Computed values

HfIr2Zn (Fm-3m), (110) surface, 11.0 Å film / HSE06 / work function φ: 4.61 eV
CsRb3Zn2Sn2 (Pm), Ga substituting for Zn, 1 in 8 / r2SCANh (remark: doubtful) / calculated largest spacing between adjacent energy levels near the Fermi level: 0.638 eV / calculated energy separation between the highest filled and lowest empty states: 0.638 eV
HRhS2, sheet / r2SCAN / cell length a: 3.545 Å / lattice parameter b: 4.636 Å / vertical distance between the top and bottom atoms: 6.108 Å
Rh3CuGa4 (I4/mmm), (100) slab, 10.1 Å thick film / PBEsol / work function φ: 4.86 eV
KAu2PSe4 (I222), point defect Ge(P), 1-in-4 replacement / r2SCAN / cell length a: 6.608 Å / lattice parameter b: 7.807 Å / unit-cell edge length c: 8.636 Å / mean distance between the dopant and its 4 nearest neighbours: 2.378 Å / ΔV/V (per-atom volumes): -2.364 %
Ba4CaAg (P4/mmm), (110) slab, 5.8 Å thick film / r2SCAN / γ_surf: 0.34 J m⁻²
Ba3Hf2O7 (I4/mmm), Sc substituting for Hf, 1 in 4 / PBEsol+U / maximum site-projected spin moment: 0.167 Bohr magnetons
Ruddlesden-Popper Sr2TiO4, point defect Br(O) (next to 1 Ti), 1-in-20 replacement / HSE06 / calculated largest spacing between adjacent energy levels near the Fermi level: 3.330 eV / calculated energy separation between the highest filled and lowest empty states: 0.000 eV [expt.: undoped Sr2TiO4 (I4/mmm): band gap 3.52 eV (powder, 295 K, diffuse reflectance)]
VMoSi, (10-10) film, ~12 Å thick, indexed on the ordered crystal's axes, outermost V replaced by Hf / PBEsol / work function φ: 4.56 eV
PbCd3SSe3 (Pmm2) / SCAN+rVV10 / formation energy from the elements: -0.57 eV/atom
Sn2Ge3S2Se3 (Cm), (010) surface, 5.9 Å film / HSEsol / calculated direct band gap: 0.956 eV
InGa2AlO6 (C2/c), (001) slab, 5.2 Å thick film / r2SCAN+rVV10 / electron affinity: 4.94 eV
Cd4SeTeS2 (Amm2) / r2SCAN / bulk modulus B: 53 GPa
Ba4Ca8AlPb3 (Cm) / PET-OMat-S (machine-learned potential) / V/N: 40.6 A^3/atom
Sr2Cu2ZnO2Se2 (I4/mmm), (100) surface, 8.1 Å film / r2SCAN+D3(BJ)-ATM / γ_surf: 1.01 J m⁻²
ZrIn3 (I4/mmm) / WC / mean density of states in a window of roughly ±0.2 eV centred on EF: 0.363 states/eV per atom / Fermi-surface average of vF: 6.247 10⁵ m/s
In2AlPSb2 (Cm), point defect Va(Sb) (q = 0) (site 1 of 4), 36-atom simulation cell, with respect to the elemental phases / HSE06 (remark: doubtful: it includes the strain energy of another functional's geometry) / E_f: 2.68 eV
Mo4Rh5Zn (P4/mmm), (101) slab, 8.1 Å thick film / r2SCAN / γ_surf: 2.81 J m⁻²
SnSi3C (R3m) / r2SCAN / mean density of states in a window of roughly ±0.2 eV centred on EF: 0.124 states/eV per atom
CuGa2AsS2 (I-4m2) / HSE06 / calculated energy separation between the highest filled and lowest empty states: 1.195 eV
MgHgTe2 (I-42d), (110) surface, 13.7 Å film / HISS (remark: doubtful: it includes the strain energy of another functional's geometry) / γ_surf: 0.26 J m⁻²
LaAu2AgAl2 (P-3m1), (10-10) slab, 11.5 Å thick film / PBEsol / work function φ: 4.40 eV
In5P2As3 (I-4m2), (100) surface, 4.2 Å film / r2SCAN+D4 / calculated direct band gap: 1.867 eV [expt.: In5P2As3 (alloy, F-43m): band gap 0.79 eV (film, 77 K, photoluminescence)]
Lu4Sc2IrO12 (P1) / HSE06 / bulk modulus B: 162 GPa
K2CdGeSe4, (100) film, ~8 Å thick, indexed on the ordered crystal's axes, outermost Se replaced by S / LDA / calculated Eg: 1.60 eV
La2AlInSe4 (Pm) / r2SCAN0 (remark: doubtful: it includes the strain energy of another functional's geometry) / formation energy referenced to the Pmc21 phases of LaInSe2 and LaAlSe2: 9.085 meV per atom
Pt3TeSe5, point defect Sb(Te) in a sheet, 1-in-4 replacement / r2SCAN (remark: doubtful) / work function φ: 5.76 eV
Sr3MgO (Pm-3m) / LAK / mean density of states in a window of roughly ±0.4 eV centred on EF: 0.643 states/eV per atom
MgFeIr2 (Fm-3m) / r2SCAN / cell length a: 6.065 Å
GaAlPAs (P3m1), point defect Si(P), 1-in-9 replacement / HSE06 / calculated largest spacing between adjacent energy levels near the Fermi level: 1.718 eV / calculated energy separation between the highest filled and lowest empty states: 0.000 eV
Mn2CoGe (F-43m), point defect Nb(Ge), 1-in-8 replacement / PBEsol (remark: doubtful) / mean density of states in a window of roughly ±0.4 eV centred on EF: 0.796 states/eV per atom / spin polarization ratio near the Fermi energy: 63.62 % / net spin magnetic moment per cell: 24.99 Bohr magnetons / maximum site-projected spin moment: 2.880 Bohr magnetons
Au3In2Bi (Cmcm), (010) slab, 3.8 Å thick film / GAM (remark: doubtful: it includes the strain energy of another functional's geometry) / γ_surf: 0.30 J m⁻²